DFT results

Zn4Ag3 in I4/mmm, tetragonal; DFT-PBEsol (remark: without LO-TO splitting); highest-frequency Γ mode without LO–TO splitting: 184 1/cm
Mn5Pb in Cmmm, orthorhombic; PET-OMat-S (machine-learned potential); wavenumber of the lowest-lying optical phonon at the Brillouin zone centre (negative if imaginary): 94.00 1/cm
BeZn4S3Se2 in R3m; DFT-PBEsol; effective mass of electrons: 0.16 m_0
Co3PtN in Pm-3m, cubic; PBEsol+DMFT; largest persistent d-electron local moment in the paramagnet: 0.884 Bohr magnetons; largest instantaneous d-shell moment m_inst: 1.650 Bohr magnetons; quasiparticle mass renormalization: 2.416
Sc2SnSe in R-3m; DFT (LDA) (remark: without LO-TO splitting); highest-frequency Γ mode without LO–TO splitting: 294 1/cm
BaSr3Mg2As4 in Cm, monoclinic, +0.75% uniaxial strain parallel to [001]; DFT-PBEsol; E_strained − E_unstrained: 0.225 meV atom⁻¹; σ (uniaxial, tension positive): 0.332 GPa
TiAl2 in Cmcm, orthorhombic, in the MoAl2 lattice; LAK; computed electronic band gap: 0.00 eV
mercury telluride in P4_2/mnm, tetragonal, biaxial ε∥ = +1.5%, (001) plane; Stillinger-Weber (force field); volume per atom: 36.9 Å³ per atom [experiment: unstrained HgTe (F-43m): volume 34.01 Å³/atom (diffraction)]
hafnium germanate in I4_1/amd, tetragonal; DFT-PBEsol; hole effective mass (harmonic mean over directions): 2.378 m_0; modulus of rigidity (Hill average): 89.65 GPa; polycrystalline Young's modulus (Hill): 235.8 GPa; second-order elastic constant C11: 374.6 GPa; second-order elastic constant C12: 80.58 GPa
Rb2Zn2OSe2 in C2/m, monoclinic, +2% uniaxial strain parallel to [100]; DFT-PBEsol; wavenumber of the lowest-lying optical phonon at the Brillouin zone centre (negative if imaginary): 67.38 1/cm; mean electronic dielectric constant ε∞: 4.923; polarization-averaged long-wavelength refractive index: 2.219
RaMg2SeS2 in Immm; DFT (r2SCAN); volume per atom: 25.0 Å³ per atom
WMoSe4 in Cm, at 6 GPa; optB88-vdW (remark: without LO-TO splitting); highest-frequency Γ mode without LO–TO splitting: 334 1/cm
Pt5In in P-62m, -1.6% biaxial strain in the (0001) plane; hybrid DFT (HSE06); computed electronic band gap: 0.00 eV
CrRh2 in Cmcm; DFT (r2SCAN) (remark: without LO-TO splitting); highest-frequency Γ mode without LO–TO splitting: 271 1/cm
SeAt in P-1, triclinic; HISS+SOC; computed electronic band gap: 1.69 eV
CsKAg2O4 in C2, -1% biaxial strain in the (001) plane; SCAN+rVV10; volume per atom: 21.7 Å³ per atom
TeSeO4 in C222_1, orthorhombic; DFT-PBEsol; static dielectric constant κ: 54.2
Sr2GeI6 in R-3m, rhombohedral; optPBE-vdW; volume per atom: 43.9 Å³ per atom
TiFePt2 in Fmmm, orthorhombic; hybrid DFT (HSE06); mean density of states in a window of roughly ±0.4 eV centred on EF: 0.340 states/eV per atom; spin polarization near EF: -11.85 %; largest single-site spin moment (m_max): 3.396 Bohr magnetons
Ba2MgCdZn2Se6 in C2/m, monoclinic, biaxial ε∥ = +0.8%, (010) plane; PET-MAD-S 1.6 (machine-learned potential); E_strained − E_unstrained: 0.651 meV atom⁻¹; average of the two in-plane principal stresses (tension taken as positive): 0.522 GPa
wurtzite CdSe in P63mc, -1.5% biaxial strain in the (0001) plane; PET-OMat-S (machine-learned potential); E_strained − E_unstrained: 3.402 meV atom⁻¹; average of the two in-plane principal stresses (tension taken as positive): -1.211 GPa
CoAsO4 in C2/m, monoclinic, biaxial ε∥ = +2.4%, (100) plane; r²SCAN+D3(BJ) (remark: without LO-TO splitting); highest-frequency Γ mode without LO–TO splitting: 654 1/cm
MgZn3SeSTe2 in Pm, monoclinic; HLE17; hole effective mass (harmonic mean over directions): 0.427 m_0
AuAlS2 in R-3m, rhombohedral; LAK; computed electronic band gap: 2.33 eV
RuPt2CuAl2 in P-4m2; PET-MAD-S 1.6 (machine-learned potential); second-order elastic constant C44: 10.30 GPa; VRH Poisson's ratio: 0.452; longitudinal wave speed cL in a polycrystal: 4.152 km s⁻¹; transverse wave speed cT in a polycrystalline solid: 1.230 km s⁻¹; Debye temperature (elastic): 163.1 K
YScC in P2/m, monoclinic, +0.8% uniaxial strain parallel to [010]; AM05; volume per atom: 19.9 Å³ per atom
NbMo6 in R-3m, rhombohedral; PET-OMat-S (machine-learned potential); bulk modulus: 238 GPa
Y3Au2In in P4/mmm, tetragonal; SevenNet-0 (machine-learned potential); ω_max(Γ) of the simulation cell: 147.4 1/cm
Cu3Si2 in R-3m, rhombohedral; MS-PBEl; computed electronic band gap: 0.00 eV
Si2STeSe2 in Cm, monoclinic; HSE12s; computed electronic band gap: 2.30 eV
Ta4Rh3 in P6/mmm, hexagonal; DFT (r2SCAN); mean density of states in a window of roughly ±0.2 eV centred on EF: 0.689 states/eV per atom
LiInGe2O6 in R3; DFT-PBEsol; bulk modulus: 171 GPa